Calculated properties

Crystal; Symmetry; Case; Theory; Remark; Result; measured
rhombohedral LiAgPb2Br6; R3; -; GGA-PBEsol; -; "lowest optical phonon at the zone centre (negative if imaginary) 36.40 cm⁻¹; mean electronic relative permittivity 5.064; long-wavelength refractive index (mean over directions) 2.250; birefringence (extraordinary less ordinary index) -0.041"; -
Mg2BC2; I4/mmm; -; GGA-PBEsol; -; volume 11 Å³ per atom; -
tetragonal HfAg2Au; I4/mmm; keeping the TiAg2Au lattice; r²SCAN; "doubtful: it relaxed to a cell whose proportions differ from the given one's by over 8%; without LO-TO splitting"; highest zone-center phonon frequency 174 cm⁻¹; -
orthorhombic AgIn; Pmma; -; vdW-DF3-opt1; -; formation energy 0.0 eV per atom; -
tetragonal CaCuPN; P4/nmm; -; LDA; -; volume 14 Å³ per atom; -
rhombohedral ScSnO2; R-3m; -; LDA; -; calculated band gap 0.0 eV; -
orthorhombic mercuric oxide; -; -; HSE06+D3(BJ); -; volume 16 Å³ per atom; volume 16.07 Å³/atom (diffraction)
monoclinic PdNb2S4Se2; C2/m; -; r2SCAN+D3(BJ); -; volume 20 Å³ per atom; -
trigonal RbScMnCl6; P312; -; r²SCAN; doubtful; mean electron effective mass 4.16 electron masses; -
HgZnSe2; Pmc21; -; MACE-MPA-0 (machine-learned potential); -; volume 27 Å³ per atom; -
VMo2N3; R32; -; HSE; -; formation energy -0.6 eV per atom; -
alpha-yttrium dicarbide; -; +2% strain along [110], no Poisson relaxation; r²SCAN; without LO-TO splitting; highest zone-center phonon frequency 1680 cm⁻¹; -
orthorhombic WSi3C4; Amm2; (001) biaxial strain, ε = -1.5%; GGA-PBEsol; -; lowest optical phonon at the zone centre (negative if imaginary) 120.3 cm⁻¹; -
ZrWSn2Se4S4; P-1; -; r2SCAN+D3(BJ)-ATM; -; volume 25 Å³ per atom; -
tetragonal TaRhAu2; P4/mmm; keeping the TaRhNi2 lattice; WC; -; "density of states within about 0.2 eV of the Fermi level 1.137 states/eV per atom; mean Fermi velocity 2.596 10⁵ m/s"; -
Ag2CuTaTe4; P-42m; -; r2SCAN+D3(BJ)-ATM; -; "lowest optical phonon at the zone centre (negative if imaginary) 38.73 cm⁻¹; mean electronic relative permittivity 7.304; long-wavelength refractive index (mean over directions) 2.703"; -
monoclinic Sn2TiS6; C2/m; -; rev-vdW-DF2; -; volume 22 Å³ per atom; -
trigonal TiSnTe4; P3m1; -; HSE06+D3(BJ); without LO-TO splitting; highest zone-center phonon frequency 268 cm⁻¹; -
triclinic AgBi3S6; P-1; +0.8% strain applied along the [010] axis; GGA-PBEsol; -; "energy relative to the unstrained cell 0.317 meV/atom; uniaxial stress, positive in tension 0.535 GPa"; -
gamma′-tetracobalt nitride; -; -2% strain applied along the [111] axis; PET-OMat-S (machine-learned potential); -; "energy relative to the unstrained cell 2.953 meV/atom; uniaxial stress, positive in tension -4.501 GPa"; -
zinc-blende beryllium selenide; F-43m; (001) biaxial strain, ε = +0.5%; r²SCAN; -; static dielectric constant 8; -
monoclinic K2AgTlI4; P2/m; -; PET-OMat-S (machine-learned potential); without LO-TO splitting; highest zone-center phonon frequency 136 cm⁻¹; -
trigonal Sn3GeS2Se6; P3m1; +1.6% (0001) biaxial strain, out-of-plane dimension fixed; r2SCAN+D3(BJ); without LO-TO splitting; highest zone-center phonon frequency 321 cm⁻¹; -
orthorhombic Y3SbSe2; Immm; keeping the Y3SbTe2 lattice; MACE-MPA-0 (machine-learned potential); without LO-TO splitting; highest zone-center phonon frequency 154 cm⁻¹; -
trigonal SrMgCu2Cd2; P-3m1; -; PET-OMAD-S (machine-learned potential); without LO-TO splitting; highest zone-center phonon frequency 211 cm⁻¹; -
alpha-titanium; P63/mmc; (10-10) biaxial strain, ε = -1.2%; vdW-DF; without LO-TO splitting; highest zone-center phonon frequency 197 cm⁻¹; -
orthorhombic Fr2LuAgI3Br3; Fmm2; -; PET-MAD-S 1.6 (machine-learned potential); -; formation energy -1.7 eV per atom; -
MgInZr8Au2; I4/mmm; -; r²SCAN; -; lowest optical phonon at the zone centre (negative if imaginary) 36.41 cm⁻¹; -
Mo3SnS7Se; P3m1; -; HSE12s; -; calculated band gap 0.4 eV; -
monoclinic Zr3Ti3C4; C2; -; r2SCAN+D3(BJ)-ATM; -; density of states within about 0.2 eV of the Fermi level 0.587 states/eV per atom; -
orthorhombic TiHf2; Cmmm; -; r2SCAN+SOC; -; density of states within about 0.2 eV of the Fermi level 1.781 states/eV per atom; -
tetragonal Zn2SiTe4; I-42m; -; r²SCAN; -; mean electron effective mass 0.58 electron masses; -